DFT results

Task: estimate the DFT (r2SCAN) result for La2Ag2Cu (space group C2/m).
Answer: volume per atom 25 Å^3/atom

Q: What does DFT (PBEsol) give for tetragonal Pr2Fe2O3Se2 (space group I4/mmm)?
A: The volume per atom is 15 Å^3/atom.

Q: What does hybrid DFT (HSE06) give for tetragonal Ti2Ir3CuSi4 (space group P-4m2)?
A: The volume per atom is 15 Å^3/atom.

Task: estimate the DFT (PBEsol) result for cubic Ir7Ni (space group Fm-3m) (-1.5% axial strain in the [110] direction).
Answer: volume per atom 14 Å^3/atom

Task: estimate the rSCAN result for tetragonal HfNbN (space group P4/nmm).
Answer: volume per atom 14 Å^3/atom

Task: estimate the MACE-MPA-0 (machine-learned potential) result for tetragonal ZrPd2In (space group P4/mmm).
Answer: volume per atom 19 Å^3/atom

Q: What does mBEEF give for hexagonal HfTaAl (space group P63/mmc)?
A: The volume per atom is 18 Å^3/atom.

Q: What does GFN1-xTB (tight binding) give for tetragonal Al2GaP2As (space group I4mm)?
A: The volume per atom is 17 Å^3/atom.

Q: What does DFT (PBEsol) give for cubic MnFe11Ir4 (space group Pm-3m) (ε_biax = +1.6% in the (001) plane)?
A: The volume per atom is 12 Å^3/atom.

Task: estimate the TM result for PdInSb4 (space group P4/mmm).
Answer: volume per atom 27 Å^3/atom

Q: What does DFT (PBEsol) give for Zr2IrNiGe4 (space group Pm) (+1.5% uniaxial strain along [001])?
A: The volume per atom is 17 Å^3/atom.

Task: estimate the hybrid DFT (HSE06) result for tetragonal AgIn2BiSe2 (space group I-4m2).
Answer: volume per atom 32 Å^3/atom

Task: estimate the HISS result for trigonal Ni3CuAl2 (space group P3m1) (ε_biax = +1.2% in the (11-20) plane).
Answer: volume per atom 12 Å^3/atom

Task: estimate the MACE-MPA-0 (machine-learned potential) result for Ca2ZnSb2 (space group C2/m) (+1% biaxial strain in the (010) plane).
Answer: volume per atom 28 Å^3/atom

Q: What does DFT (PBEsol) give for orthorhombic Nb2MoO8 (space group Cmm2) (under an applied pressure of 2.5 GPa)?
A: The volume per atom is 14 Å^3/atom.

Task: estimate the r²SCAN+D3(BJ) result for monoclinic HfZrTiSe6 (space group Cm).
Answer: volume per atom 24 Å^3/atom

Task: estimate the rev-vdW-DF2 result for orthorhombic PbCdSe2 (space group Amm2).
Answer: volume per atom 27 Å^3/atom

In experiments on CaZrO3 (Pnma) at ambient pressure, the volume is 12.87 Å³/atom (diffraction).
Task: estimate the DFT (r2SCAN) result for orthorhombic CaZrO3 (space group Pnma) (at 4 GPa).
Answer: volume per atom 13 Å^3/atom

When unstrained BaNiO3 (P63mc) is measured, the volume is 13.20 Å³/atom (diffraction).
Q: What does DFT (r2SCAN) give for hexagonal BaNiO3 (space group P63mc) (ε_biax = -1% in the (10-10) plane)?
A: The volume per atom is 13 Å^3/atom.

Experiment gives unstrained CdCN2 (R-3m) a volume of 13.10 Å³/atom (diffraction).
Q: What does vdW-DF3-opt1 give for rhombohedral CdCN2 (space group R-3m) (ε_biax = -2.4% in the (0001) plane)?
A: The volume per atom is 13 Å^3/atom.

Q: What does DFT (PBEsol) give for monoclinic PbCd3S4 (space group Cc)?
A: The volume per atom is 26 Å^3/atom.

Experiment gives SrAg2Sn2 (I4/mmm) a volume of 25.58 Å³/atom (diffraction).
Q: What does DFT (r2SCAN) give for orthorhombic SrAg2Sn2 (space group Pmmn)?
A: The volume per atom is 26 Å^3/atom.

When Pb (Fm-3m) is measured, the volume is 30.33 Å³/atom (diffraction).
Task: estimate the hybrid DFT (HSE06) result for tetragonal Pb (space group I4/mmm).
Answer: volume per atom 31 Å^3/atom

Q: What does DFT (r2SCAN) give for Ti5Se4 (space group I4/m)?
A: The volume per atom is 18 Å^3/atom.

Task: estimate the PET-OMAD-S (machine-learned potential) result for Pb2ZrO2Se2 (space group I4/mmm) (+2% uniaxial strain along [110]).
Answer: volume per atom 20 Å^3/atom

Task: estimate the PET-OMat-S (machine-learned potential) result for Co5Al3 (space group P3m1).
Answer: volume per atom 12 Å^3/atom

Measurements on unstrained ZrB12 (Fm-3m) find a volume of 7.82 Å³/atom (293 K, diffraction).
Q: What does MACE-MPA-0 (machine-learned potential) give for cubic ZrB12 (space group Fm-3m) (ε_biax = +1% in the (001) plane)?
A: The volume per atom is 8 Å^3/atom.

Experiment gives GeS2 (I-42d) a volume of 22.88 Å³/atom (diffraction).
Task: estimate the DFT (PBEsol) result for tetragonal GeS2 (space group I-42d).
Answer: volume per atom 23 Å^3/atom

Task: estimate the SevenNet-0 (machine-learned potential) result for tetragonal Pt3Ni3VSi2 (space group I-4m2) (under an applied pressure of 6 GPa).
Answer: volume per atom 14 Å^3/atom

Task: estimate the DFT (r2SCAN) result for MgGeS2 (space group P4/mmm).
Answer: volume per atom 19 Å^3/atom

Task: estimate the SevenNet-l3i5+D3(BJ) (machine-learned potential) result for BaPb2P2O8 (space group R3m).
Answer: volume per atom 14 Å^3/atom

Experimentally, PbS (Fm-3m) has a volume of 25.91 Å³/atom (150 K, diffraction).
Q: What does DFT (LDA) give for B2 PbS?
A: The volume per atom is 22 Å^3/atom.